DFT results

Calculations on monoclinic Ga₅AlAs₆ in Cm with revPBE+D3 (remark: doubtful: it includes the strain energy of another functional's geometry) yield a ΔH_f of -0.40 eV per atom. Calculations on trigonal TiSi₃O₈ in P3m1 with RPBE (remark: doubtful: it includes the strain energy of another functional's geometry) yield a ΔH_f of -2.65 eV per atom. With PBE, we obtain for monoclinic TiTa₃O₈ in P2/m (remark: doubtful: it includes the strain energy of another functional's geometry) a ΔH_f of -2.71 eV per atom. Calculations on cubic TiAg in Pm3̄m with SevenNet-l3i5 (machine-learned potential) yield a ΔH_f of 0.12 eV per atom. Experiment gives TiAg (P4/nmm) a formation enthalpy of -0.01658 eV/atom (powder, direct synthesis calorimetry). With PET-OMAD-S (machine-learned potential), we obtain for monoclinic SbB₅P₆ in Cm a ΔH_f of -0.11 eV per atom. With r2SCAN, we obtain for tetragonal Lu₂Pd₂Pb in P4/mbm a ΔH_f of -0.87 eV per atom. Calculations on rhombohedral CaTiO₃ (calcium titanium trioxide) in R3m with PBEsol yield a ΔH_f of -3.19 eV per atom. As measured, CaTiO3 (β) has a formation enthalpy of -1660.6 kJ/mol, or -3.4423 eV/atom (298 K). Calculations on TiVO4 in Pmc21 with PBE (remark: doubtful: it includes the strain energy of another functional's geometry) yield a ΔH_f of -2.64 eV per atom. With PBE+U, we obtain for Cs2NaNi3F12 in C2/m a ΔH_f of -2.37 eV per atom. Calculations on trigonal ordered HgS₀.₇₅Te₀.₂₅ in P3m1 with PET-MAD-S 1.6 (machine-learned potential) yield a ΔH_f of -0.19 eV per atom. With PBEsol, we obtain for orthorhombic HfZrGe₂O₈ in C222 a ΔH_f of -2.53 eV per atom. Calculations on orthorhombic TiMnGa₂ in Cmmm with PBE (remark: doubtful: it includes the strain energy of another functional's geometry) yield a ΔH_f of -0.26 eV per atom. Calculations on monoclinic CoPS₃ (cobalt thiophosphate) in C2/m with PET-OMat-S (machine-learned potential) (remark: doubtful: it includes the strain energy of another functional's geometry) yield a ΔH_f of -0.21 eV per atom. Calculations on trigonal Ga₃PAs₂ in P3m1 (P3m1-ordered, unlike-pair fraction 17%) with LDA yield a ΔH_f of -0.32 eV per atom. With PBE, we obtain for trigonal ZnMn₃Te₄ in P3̄m1 a ΔH_f of -0.06 eV per atom. With PET-MAD-S 1.6+D3(BJ) (machine-learned potential), we obtain for hexagonal LaTeCl in P6₃mc a ΔH_f of -2.26 eV per atom. Calculations on orthorhombic Ga₃PBiSb in Imm2 with PBE yield a ΔH_f of -0.11 eV per atom. Calculations on tetragonal Eu₂Cu₆Si₅ in I4/mmm with PBE+U yield a ΔH_f of -0.30 eV per atom. With PBEsol, we obtain for Cs2MnCuI6 in P-3m1 (remark: doubtful: it includes the strain energy of another functional's geometry) a ΔH_f of -1.07 eV per atom. Calculations on rock-salt lithium chloride with r2SCAN yield a ΔH_f of -2.08 eV per atom. In experiments on it, the formation enthalpy is -408.6 kJ/mol (298 K). Calculations on rhombohedral La₂Zn₁₇ in R3̄m with optB88-vdW (remark: doubtful: it includes the strain energy of another functional's geometry) yield a ΔH_f of -0.25 eV per atom. In experiments on it, the formation enthalpy is -0.258 eV per atom (give or take 0.036, at 298 K, by solution calorimetry in tin). With PBE, we obtain for tetragonal ordered HgTe₀.₅S₀.₅ in P4/mmm a ΔH_f of 0.00 eV per atom. Calculations on cubic Tm₄CdHgS₈ in F4̄3m with LDA yield a ΔH_f of -1.49 eV per atom. With PW91, we obtain for tetragonal BaPbTi₂O₆ in P4mm (remark: doubtful: it includes the strain energy of another functional's geometry) a ΔH_f of -2.71 eV per atom. With PBE+D3(BJ), we obtain for zinc-blende BP in F-43m a ΔH_f of -0.51 eV per atom. In experiments on it, the formation enthalpy is -115.5 kJ/mol, or -0.5985 eV/atom (cubic, 298 K). With PET-OMat-S (machine-learned potential), we obtain for orthorhombic PdCuNiSn in Pmm2 a ΔH_f of -0.20 eV per atom. Calculations on orthorhombic InSbSe₃ in Immm with LAK (remark: doubtful: it includes the strain energy of another functional's geometry) yield a ΔH_f of -0.16 eV per atom. With vdW-DF-cx, we obtain for SnGeBi2Te5 in R3m (remark: doubtful: it includes the strain energy of another functional's geometry) a ΔH_f of -0.21 eV per atom. Calculations on tetragonal K₂SnF₄ in I4/mmm with PBEsol yield a ΔH_f of -2.47 eV per atom. With PBE, we obtain for hexagonal NbSSe in P6̄m2 (P6̄m2-ordered, unlike-pair fraction 5%) (remark: doubtful: it includes the strain energy of another functional's geometry) a ΔH_f of -0.97 eV per atom. With r2SCAN+D3(BJ), we obtain for hexagonal WSnS₄ in P6̄m2 a ΔH_f of -0.53 eV per atom. Calculations on monoclinic TiPtS₄ in C2/m with rVV10 yield a ΔH_f of -0.88 eV per atom.